Computed values

Task: estimate the SCAN0 result for LaBiO3 (space group R-3).
Answer: theoretical smallest direct gap 5.022 eV

Q: What does HSE06 give for MgCd3SeTe3 (space group R3m, No. 160) (shear strain of +2.4% between the [11-20] and [0001] directions)?
A: The theoretical smallest direct gap is 1.629 eV, the energy relative to the unstrained cell is 0.780 meV/atom and the shear stress is 0.314 GPa.

Task: estimate the WC result for Al4AsSb3 (space group P-4m2, No. 115) (+2% strain along [100], no Poisson relaxation).
Answer: theoretical smallest direct gap 0.697 eV

Q: What does HSE06 give for B2NP (space group Pmc21, No. 26) (ε_biax = -3.6% in the (100) plane, all other strains zero)?
A: The theoretical smallest direct gap is 1.583 eV.

Q: What does B3PW91 give for TiMnCoGe (space group F-43m, No. 216)?
A: The theoretical smallest direct gap is 1.709 eV.

Q: What does revM06 give for Al3N2P (space group Imm2, No. 44) ((001) biaxial strain, ε = +1.6%)?
A: The theoretical smallest direct gap is 2.173 eV.

Task: estimate the evGW0@r2SCAN result for Ga2AlInAs3Sb (space group Cm, No. 8) ((100) biaxial strain, ε = +1%).
Answer: theoretical smallest direct gap 0.924 eV

Task: estimate the r2SCANh result for MgCdSeTe (space group R3m, No. 160) (pressure: 2 GPa).
Answer: theoretical smallest direct gap 2.092 eV

Task: estimate the HSE06 result for MgCdSSe (space group P3m1, No. 156).
Answer: theoretical smallest direct gap 2.409 eV

Task: estimate the r2SCAN result for Ga2GeTe (space group I-42d, No. 122) (ε_biax = +3% in the (001) plane, all other strains zero).
Answer: theoretical smallest direct gap 0.280 eV

Task: estimate the DD-r2SCANH+SOC result for BaZnOTe (space group P63mc, No. 186).
Answer: theoretical smallest direct gap 3.294 eV

Task: estimate the HISS result for Cu2SnS3 (space group Cc) (at 6 GPa).
Answer: theoretical smallest direct gap 1.537 eV

Q: What does DD-RSH-CAM+SOC give for LiSc2TaO6 (space group R3, No. 146) ((0001) biaxial strain, ε = +1.5%)?
A: The theoretical smallest direct gap is 7.470 eV.

Task: estimate the r2SCAN+SOC result for MgCd2Zn4O7 (space group Cm, No. 8).
Answer: theoretical smallest direct gap 1.402 eV

Q: What does HISS give for CaZr2SeO8 (space group Cmmm) (on the lattice of CaZr2TeO8)?
A: The theoretical smallest direct gap is 4.234 eV.

Task: estimate the RS-DDH result for rhombohedral perovskite potassium metaniobate ((10-10) biaxial strain, ε = +1%).
Answer: theoretical smallest direct gap 4.770 eV

Experimentally, unstrained Cs2O (R-3m) has a smallest direct gap of 2.2 eV (powder, 4.2 K, optical absorption).
Task: estimate the WC result for Cs2O (space group Fm-3m) (on the lattice of Rb2O).
Answer: theoretical smallest direct gap 1.926 eV

Q: What does B3PW91 give for K2Ag2ThS4 (space group C2/m, No. 12) (uniaxial strain ∥ [100]: +1.6%)?
A: The theoretical smallest direct gap is 2.838 eV.

Task: estimate the HSE06 result for ScAlN2 (space group P4/mmm).
Answer: theoretical smallest direct gap 1.821 eV

Task: estimate the HSE06 result for GaAl2P3 (space group P3m1, No. 156) (pressure: 0.5 GPa).
Answer: theoretical smallest direct gap 3.078 eV

Experimentally, unstrained LiZnN (F-43m) has a band gap of 1.91 eV (at an unstated temperature).
Q: What does SCAN give for half-Heusler lithium zinc nitride (+1% strain along [111], no Poisson relaxation)?
A: The theoretical smallest direct gap is 0.965 eV.

Q: What does HSE06 give for SrCaI2Br2 (space group P-1, No. 2)?
A: The theoretical smallest direct gap is 4.426 eV.

Q: What does HSE06 give for Sc2InGaO6 (space group P-3m1, No. 164) (pressure: 1.5 GPa)?
A: The theoretical smallest direct gap is 3.852 eV.

Q: What does HSE06 give for In2BP3 (space group I-4m2) (-2.4% biaxial strain in the (001) plane)?
A: The theoretical smallest direct gap is 0.966 eV.

Q: What does SCAN+rVV10 give for Li3ReO4 (space group I-42m)?
A: The theoretical smallest direct gap is 0.935 eV.

Task: estimate the HSE06 result for Ba2Ag2S2Se (space group C2/m, No. 12) ((001) biaxial strain, ε = +3%).
Answer: theoretical smallest direct gap 2.031 eV, energy relative to the unstrained cell 12.97 meV/atom and mean in-plane stress, positive in tension 2.275 GPa

Experimentally, unstrained V2O5 (Pmmn) has a smallest direct gap of 2.3 eV (powder, diffuse reflectance).
Q: What does WC give for α-V2O5 (space group Pmmn) (+1.5% shear strain between [010] and [100])?
A: The theoretical smallest direct gap is 2.096 eV.

Q: What does DD-RSH-CAM give for Pb2SiS4 (space group Ama2)?
A: The theoretical smallest direct gap is 2.780 eV.

In experiments on SrCu2O2 (I41/amd), the band gap is 3.2 eV (p-type).
Q: What does HSE03 give for SrCu2O2 (space group I41/amd, No. 141) (uniaxial strain ∥ [001]: +2%)?
A: The theoretical smallest direct gap is 2.940 eV.

Task: estimate the HSE06 result for Pb3Hg2Se5 (space group R3m, No. 160).
Answer: theoretical smallest direct gap 1.255 eV

In the lab, unstrained HgSe (F-43m) shows a band gap of 0.0 eV (zero-gap material).
Task: estimate the rVV10 result for cinnabar-type mercury(II) selenide (ε_biax = +3% in the (11-20) plane, all other strains zero).
Answer: theoretical smallest direct gap 0.750 eV

As measured, unstrained MgSe (zincblende, F-43m) has a band gap of 4.0 eV.
Q: What does rMGGAC give for B4 magnesium selenide (ε_biax = +2% in the (0001) plane, all other strains zero)?
A: The theoretical smallest direct gap is 3.930 eV.